Formula	Space group	Case	Theory	Remark	Result	observed
ScGe2	Cmcm	+2.25% shear strain between [100] and [001]	r²SCAN	-	calculated band gap 0.00 eV	unstrained ScGe2 (Cmcm): band gap 0 eV (a metal, no gap)
monoclinic K4NiO4	C2/m, no. 12	no spin	r²SCAN	-	near-Fermi-level density of states (DOS, window half-width ≈ 0.4 eV) 1.184 states/eV per atom; energy with respect to the ferromagnetically initialized state 683.3 meV per Ni atom	-
monoclinic Co6CuAu	P2/m, no. 10	-	PET-OMat-S (machine-learned potential)	-	mean atomic volume 12.0 Å³/atom	-
rhombohedral PbCd6S3Se4	R3m, no. 160	-	PET-OMAD-S (machine-learned potential)	-	K0 69 GPa	-
triclinic C30H12O4	P-1, no. 2	at 4 GPa	r2SCAN+D3(BJ)	-	calculated band gap 1.26 eV	C30H12O4 (P-1): optical gap 2.2 eV (film, UV-vis absorption onset)
cubic TaCoCu4	F-43m, no. 216	-	SevenNet-l3i5 (machine-learned potential)	-	softest optical mode frequency at q = 0 (negative if unstable) 65.51 cm⁻¹	-
hexagonal NiCrSb2	P63/mmc, no. 194	on the lattice of NiWSb2	optB86b-vdW	-	near-Fermi-level density of states (DOS, window half-width ≈ 0.2 eV) 0.688 states/eV per atom; spin polarisation near the Fermi level -11.09 %; maximum local spin moment 2.809 μB	-
AlSiSb	P3m1	+1.5% biaxial strain in the (11-20) plane	M06-2X	-	calculated band gap 2.36 eV	-
triclinic C11H24Cl6Ga2Te2	P-1, no. 2	at 1 GPa	optB86b-vdW	-	hole conductivity effective mass (directional harmonic mean) 5.997 mₑ	-
trigonal PbMnZnF6	P312, no. 149	-	TPSSh	-	maximum local spin moment 4.626 μB	-
C18H10Cl2	P-1	at 3 GPa	r2SCAN+D3(BJ)	doubtful	effective mass of electrons 4.49 mₑ	-
orthorhombic SrHfO3	Cmcm, no. 63	-	GGA-PBEsol	-	effective mass of electrons 0.57 mₑ	-
tetragonal Ru2CuAl	P4/mmm, no. 123	-	PET-OMat-S (machine-learned potential)	-	elastic modulus C44 140.8 GPa; Poisson's ratio from the Hill-averaged bulk and shear moduli 0.318; speed of sound (longitudinal, polycrystalline) 5.829 km s⁻¹; polycrystalline shear wave velocity 3.013 km s⁻¹; elastic Debye temperature θD 425.1 K	-
monoclinic GaAs3Sb4Se4Te8	Pm, no. 6	-	LDA	doubtful: it includes the strain energy of another functional's geometry	E_f -0.11 eV atom⁻¹	-
monoclinic Al4PAsSb2	Cm, no. 8	+3% uniaxial strain along [001]	r²SCAN	-	hole conductivity effective mass (directional harmonic mean) 0.322 mₑ; strain-induced change in total energy 7.194 meV atom⁻¹; uniaxial normal stress (compression negative) 3.056 GPa	-
cubic Ir5NiSe8	F-43m, no. 216	-	GGA-PBEsol	-	calculated band gap 0.00 eV	-
monoclinic BaSrPd2Rh4In8	P2/m, no. 10	-	GGA-PBEsol	-	mean atomic volume 21.7 Å³/atom	-
orthorhombic Mg3ZnSTeSe2	Amm2, no. 38	on the lattice of Cd3ZnSTeSe2	PET-OMAD-S (machine-learned potential)	-	modulus of rigidity (Hill average) 16.07 GPa; isotropic Young's modulus in the Voigt–Reuss–Hill (VRH) scheme 42.23 GPa; Poisson's ratio from the Hill-averaged bulk and shear moduli 0.314; speed of sound (longitudinal, polycrystalline) 4.125 km s⁻¹; polycrystalline shear wave velocity 2.147 km s⁻¹; elastic Debye temperature θD 238.0 K	-
tetragonal BeNi2Si	P4/mmm, no. 123	-	vdW-DF2	-	near-Fermi-level density of states (DOS, window half-width ≈ 0.2 eV) 0.480 states/eV per atom; ⟨vF⟩ 5.960 10⁵ m/s; modulus of rigidity (Hill average) 38.48 GPa; isotropic Young's modulus in the Voigt–Reuss–Hill (VRH) scheme 106.6 GPa; elastic modulus C11 164.6 GPa; elastic modulus C12 154.8 GPa	-
tetragonal Co4Au5	I4/mmm, no. 139	no spin	GGA-PBEsol	-	near-Fermi-level density of states (DOS, window half-width ≈ 0.4 eV) 2.099 states/eV per atom; energy relative to the ferromagnetically initialized state 370.2 meV per Co atom	-
monoclinic ordered PbS0.75Te0.25	C2/m, no. 12	-0.75% uniaxial strain along [100]	HSE06	-	calculated Eg^dir 0.970 eV; strain-induced change in total energy 0.274 meV atom⁻¹; uniaxial normal stress (compression negative) -0.382 GPa	-
Nb2Mo2CN3	P3m1	at 3 GPa	r²SCAN	-	a-axis lattice constant 2.912 Å; c-axis length 11.47 Å; crystal density 8.508 g/cm3; mean nearest-neighbour distance 2.175 Å; min. C–1NN distance 2.215 Å; first-shell C bond distance (max.) 2.220 Å	-
MgCdZn2S4	I-4m2	-	PBEsol+U	-	near-Fermi-level density of states (DOS, window half-width ≈ 0.2 eV) 0.029 states/eV per atom	-
orthorhombic ZrGeSiN4	Imma, no. 74	-	GLLB-SC	-	calculated Eg^dir 1.937 eV	-